compound  symmetry  case  functional  result  expt.
half-Heusler TiNiSn  F-43m  Nb substituting for Ti, 1 in 8  PBE  calculated max. energy gap near EF 0.556 eV; calculated ε(lowest unoccupied) − ε(highest occupied) 0.000 eV  -
MgCdZn4O5Cl  P1  far pair  rVV10  calculated max. energy gap near EF 0.758 eV; calculated ε(lowest unoccupied) − ε(highest occupied) 0.000 eV  -
Sr2Ca2Bi2O (strontium calcium bismuth oxide)  Imm2  (100)-oriented surface, 12.0 Å thick film  PBEsol  surface formation energy 0.78 J m-2  -
ferroelectric orthorhombic zirconium dioxide  -  -  MACE-MPA-0 (machine-learned potential)  average volume per atom 11.8 A^3/atom  volume = 11.28 Å³/atom (diffraction)